Computed values

crystal	symmetry	case	functional	remark	work function [eV]	observed
Y2Ni2Ge	-	(100) film, about 8 Å thick (on the ordered crystal's own axes)	DFT (LDA)	-	3.76	-
PdNiGeSi	-	(010) film, about 12 Å thick (on the ordered crystal's own axes), with Pt for the outermost Ge	DFT-PBE	-	4.94	-
PbAu₂Ca₂	P4/mbm	(1 0 0) slab, 7.8-Å-thick slab	DFT (LDA)	-	3.49	-
rock-salt ZrC	Fm-3m	(110) surface, 8.3 Å film	PW91	-	3.50	ZrC (Fm-3m): work function = 3.8 eV
WP	P-6m2	(11-20) surface, 8.0 Å film	DFT-PBEsol	-	4.74	-
ZrHfSe₂Te₂	Pm	free-standing 2D crystal, layer count 2	PBE+D3(BJ)	doubtful	4.82	-
fcc cadmium	-	(0 0 1) slab, 9.0-Å-thick slab	revPBE+D3(BJ)	-	3.91	Cd (P63/mmc): work function = 4.08 eV
B2 nickel monoaluminide	-	(1 1 0) slab, 8.2-Å-thick slab	DFT-PBEsol	-	4.85	work function = 4.81 eV (CsCl structure (B2), (110) face, photoemission low-energy cutoff)
AlGaTi₂	Pmmm	(1 1 0) slab, 9.2-Å-thick slab	DFT-PBEsol	-	4.37	-
Ti2SiGe	-	(010) film, about 7 Å thick (on the ordered crystal's own axes), with Pd for the outermost Ge	DFT (LDA)	-	4.30	-
Sn₂Ir	Fm3̄m	(1 1 1) slab, 11.0-Å-thick slab	DFT-PBEsol	-	4.47	-
Co3Pd	Pmmm	(110) surface, 8.3 Å film	DFT-PBE	-	4.82	-